Simulation summary

Calculations on ordered In0.875Al0.125P0.375Sb0.625 (space group P3m1) (biaxial ε∥ = +0.8%, (0001) plane) with PET-OMAD-S (machine-learned potential) yield an average volume per atom of 30.5 Å³/atom.
Measurements on unstrained NiAl (Pm-3m) find a volume of 11.96 Å³/atom (diffraction). Calculations on beta-NiAl (-1.6% strain applied along the [001] axis) with DFT-PBEsol yield an average volume per atom of 11.7 Å³/atom.